Simulation summary

| formula | space group | system | experiment | theory | volume [A^3/atom] |
|---|---|---|---|---|---|
| GaB2P3 | P3m1 | at 8 GPa | - | LDA | 13.1 |
| Ta₃IrNi₂ | P4/mmm | - | - | SOGGA | 14.4 |
| Ba₃Sr₃P₃ICl₂ | Cm | - | - | PET-OMat-S (machine-learned potential) | 35.3 |
| MgHg₄STe₄ | Imm2 | uniaxial strain ∥ [001]: -1% | - | N12 | 32.4 |
| KTaO₃ | Pm3̄m | uniaxial strain ∥ [111]: -1% | unstrained KTaO3 (Pm-3m): volume 12.69 Å³/atom (298 K, diffraction) | r²SCAN | 12.7 |
| PbO2 | Pnnm | at 4.5 GPa | PbO2 (P42/mnm) at ambient pressure: volume 13.88 Å³/atom (diffraction) | GGA-PBEsol | 13.6 |
| Ba₂Mg₂As₂O | P6₃/mmc | - | - | PET-OMat-S (machine-learned potential) | 25.7 |
| ScTaO₄ | C2/m | - | - | BLYP | 14.3 |